Simulation summary

| compound | symmetry | system | experiment | theory | remark | result |
|---|---|---|---|---|---|---|
| BaAu₂P₄ | Fddd | - | - | DFT (PBEsol) | - | minimum optical phonon frequency ω_min at the Γ point (imaginary modes negative) 16.83 cm^-1 |
| beta-GaS | P63/mmc | - | - | rVV10 | - | minimum optical phonon frequency ω_min at the Γ point (imaginary modes negative) 24.02 cm^-1 |
| Ti₃Ir₂Pt | P4/mmm | (001) plane strained biaxially by +1.2% | - | PET-OMAD-S (machine-learned potential) | - | minimum optical phonon frequency ω_min at the Γ point (imaginary modes negative) 58.34 cm^-1 |
| AlSCl | P3m1 | +0.5% uniaxial strain parallel to [11̄00] | - | rVV10 | - | minimum optical phonon frequency ω_min at the Γ point (imaginary modes negative) 75.96 cm^-1 |
| SnCl₂ | C2/m | (100) plane strained biaxially by +2.4% | - | r2SCAN+rVV10 | - | minimum optical phonon frequency ω_min at the Γ point (imaginary modes negative) -61.33 cm^-1 |
| rhombohedral Bi | R-3m | +0.8% biaxial strain in the (11-20) plane | - | HSE12 | - | minimum optical phonon frequency ω_min at the Γ point (imaginary modes negative) 97.41 cm^-1 |
| CdIr₂Sn₂ | P3̄m1 | (0001) plane strained biaxially by +3% | - | DFT (r2SCAN) | - | minimum optical phonon frequency ω_min at the Γ point (imaginary modes negative) 66.18 cm^-1 |
| Mg₂ZnO₃ | Cc | (001) in-plane biaxial strain of +2.4%, no out-of-plane cell relaxation | - | DFT (r2SCAN) | - | minimum optical phonon frequency ω_min at the Γ point (imaginary modes negative) 124.8 cm^-1; relative permittivity εr (electronic contribution, averaged over directions) 3.251; direction-averaged n(0) 1.803 |
| WPt₂Cu | P4/mmm | (100) plane strained biaxially by -0.75% | - | hybrid DFT (HSE06) | - | minimum optical phonon frequency ω_min at the Γ point (imaginary modes negative) 105.8 cm^-1 |
| ordered In₀.₇₅Ga₀.₂₅Sb₀.₂₅As₀.₇₅ | R3m | - | - | PET-OMat-S (machine-learned potential) | - | minimum optical phonon frequency ω_min at the Γ point (imaginary modes negative) 33.62 cm^-1 |
| cubic MnZrF6 | Fm-3m | +1% biaxial strain in the (001) plane | - | PET-OMat-S (machine-learned potential) | - | minimum optical phonon frequency ω_min at the Γ point (imaginary modes negative) 40.23 cm^-1 |
| MnPd₅ | P6̄2m | - | - | DFT (r2SCAN) | not the ground state | minimum optical phonon frequency ω_min at the Γ point (imaginary modes negative) 98.84 cm^-1 |
| ordered Fe₂Sb₀.₅As₀.₅ | Imma | - | - | PET-OMat-S (machine-learned potential) | - | minimum optical phonon frequency ω_min at the Γ point (imaginary modes negative) 76.47 cm^-1 |
| Ba2AlNbO6 | Fm-3m | -2.4% uniaxial strain along [111] | - | DFT (r2SCAN) | - | minimum optical phonon frequency ω_min at the Γ point (imaginary modes negative) 138.6 cm^-1; relative permittivity εr (electronic contribution, averaged over directions) 4.542; direction-averaged n(0) 2.131; optical birefringence (extraordinary minus ordinary) -0.010 |
| La₂Ir | P3̄m1 | - | - | PET-OMat-S (machine-learned potential) | - | minimum optical phonon frequency ω_min at the Γ point (imaginary modes negative) 78.96 cm^-1 |
| NbWS₂Te₂ | P3m1 | - | - | rVV10 | - | minimum optical phonon frequency ω_min at the Γ point (imaginary modes negative) 19.28 cm^-1 |
| La2ZnSi | Amm2 | - | - | DFT (PBEsol) | - | minimum optical phonon frequency ω_min at the Γ point (imaginary modes negative) 78.73 cm^-1 |
| ordered Al₀.₅Ga₀.₅N | R3m | (0001) plane strained biaxially by -0.8% | Al0.5Ga0.5N (alloy, P63mc): electronic permittivity = 4.4 (film, in the basal plane, infrared ellipsometry) | DFT (PBEsol) | - | minimum optical phonon frequency ω_min at the Γ point (imaginary modes negative) 112.1 cm^-1; relative permittivity εr (electronic contribution, averaged over directions) 5.184; direction-averaged n(0) 2.277; optical birefringence (extraordinary minus ordinary) 0.005 |
| ordered Cd₀.₄Zn₀.₆S₀.₄Te₀.₆ | R3m | - | - | Stillinger-Weber (force field) | - | minimum optical phonon frequency ω_min at the Γ point (imaginary modes negative) 36.53 cm^-1 |
| Cs₃CdH₅ | I4/mcm | - | - | DFT (r2SCAN) | - | minimum optical phonon frequency ω_min at the Γ point (imaginary modes negative) 27.26 cm^-1; relative permittivity εr (electronic contribution, averaged over directions) 3.084; direction-averaged n(0) 1.756; optical birefringence (extraordinary minus ordinary) 0.027 |
| Ag₅Al | P4/mmm | 1.5 GPa | - | hybrid DFT (HSE06) | - | minimum optical phonon frequency ω_min at the Γ point (imaginary modes negative) 59.03 cm^-1 |
| C49 ZrSi₂ | - | +1.5% uniaxial strain parallel to [100] | - | hybrid DFT (HSE06) | - | minimum optical phonon frequency ω_min at the Γ point (imaginary modes negative) 154.8 cm^-1 |
| ScPtPdIn | F4̄3m | (111) plane strained biaxially by -1.2% | - | DFT (r2SCAN) | - | minimum optical phonon frequency ω_min at the Γ point (imaginary modes negative) 78.10 cm^-1 |
| V₂WRu | Fm3̄m | 3 GPa | - | hybrid DFT (HSE06) | - | minimum optical phonon frequency ω_min at the Γ point (imaginary modes negative) 203.1 cm^-1 |
| TiAg | Pmma | - | - | DFT (r2SCAN) | - | minimum optical phonon frequency ω_min at the Γ point (imaginary modes negative) 89.21 cm^-1 |
| YNiAuZn | R3m | (0001) plane strained biaxially by +1.5% | - | SevenNet-l3i5 (machine-learned potential) | - | minimum optical phonon frequency ω_min at the Γ point (imaginary modes negative) 90.73 cm^-1 |
| RbLi₂Bi | R3̄m | - | - | WC | - | minimum optical phonon frequency ω_min at the Γ point (imaginary modes negative) 40.45 cm^-1 |
| MnPt₈ | I4/mmm | under +6.75% shear between [100] and [001] | - | MACE-MPA-0 (machine-learned potential) | - | minimum optical phonon frequency ω_min at the Γ point (imaginary modes negative) 75.31 cm^-1 |
| K₂GaH₅ | P4/mmm | - | - | DFT (r2SCAN) | - | minimum optical phonon frequency ω_min at the Γ point (imaginary modes negative) 74.11 cm^-1; relative permittivity εr (electronic contribution, averaged over directions) 3.293; direction-averaged n(0) 1.815 |
| La6MoS12 | R-3 | - | - | DFT (PBEsol) | - | minimum optical phonon frequency ω_min at the Γ point (imaginary modes negative) -73.39 cm^-1 |
| WO₃ | P2₁/c | under +3.6% shear between [001] and [010] | - | DFT (PBEsol) | - | minimum optical phonon frequency ω_min at the Γ point (imaginary modes negative) 44.45 cm^-1 |
| SrLi₂Te₂ | I4/mmm | - | - | DFT (PBEsol) | - | minimum optical phonon frequency ω_min at the Γ point (imaginary modes negative) 65.46 cm^-1; average lattice thermal conductivity at 300 K 1.412 W/(m K); lattice contribution to the thermal conductivity normal to the c axis at 300 K 1.607 W/(m K); phonon thermal conductivity along the c-axis at 300 K 1.024 W/(m K); directionally averaged lattice thermal conductivity at 300 K without isotope scattering 1.474 W/(m K) |